First-principles data

crystal; space group; measured; theory; remark; V/N [Å³ per atom]
ordered Zn0.4Cd0.6S0.8Te0.2; #119; -; AM05; doubtful: the pseudopotential, basis or grid may have caused an error; 25
ScGeSbTe4; #22; -; PBE; -; 31
ordered LiBr0.5Cl0.5; #123; -; PBE; -; 19
GeO2; C2221; GeO2 (P42/mnm): volume 9.26 Å³/atom (diffraction); r2SCAN+rVV10; -; 16
rock-salt SrS; Fm-3m; volume 27.26 Å³/atom (diffraction); r²SCAN; -; 28
bismuth oxyselenide; #139; volume 18.49 Å³/atom (diffraction); PET-OMAD-S (machine-learned potential); -; 18
alpha-SnO; P4/nmm; volume 17.48 Å³/atom (diffraction); LDA; -; 17
scandium gallium indium oxide ScGaIn2O6; #146; -; SevenNet-l3i5 (machine-learned potential); -; 12
CrGe2SeS2; #71; -; PET-OMat-S (machine-learned potential); -; 20
beta-Sn-type indium(III) antimonide; -; InSb (F-43m): volume 34.12 Å³/atom (diffraction); PBEsol; -; 27
InSbSeTe2; #160; -; PET-OMat-S+D3(BJ) (machine-learned potential); -; 29
Ge3SnSi2N8; Pm; -; r²SCAN; -; 12
PtPdSe2S2; #14; -; LDA; -; 20
InAlNSb; #156; -; PBEsol; -; 21
zinc-blende Si0.5Sn0.5; -; -; PBEsol; -; 27
CdZnSe2; Cm; -; PBEsol; -; 25
chalcopyrite silver gallium telluride; -; volume 29.51 Å³/atom (diffraction); PBE; -; 32
AlN; F-43m; AlN (P63mc): volume 10.43 Å³/atom (diffraction); PBEsol; -; 10
barium hydride; #62; volume 18.54 Å³/atom (diffraction); r²SCAN; -; 18
ordered Hf0.5Zr0.25Ti0.25O2; #25; -; vdW-DF-cx; -; 20
ordered Ge0.75Si0.25; #156; -; PET-OMAD-S (machine-learned potential); -; 22
ordered Na0.5Li1.5CO3; #12; -; MACE-MPA-0 (machine-learned potential); -; 12
ordered Si0.75Ge0.25; #42; -; PET-MAD-S 1.6 (machine-learned potential); -; 22
tetragonal diiron arsenide; -; volume 13.10 Å³/atom (diffraction); PET-OMat-S (machine-learned potential); -; 13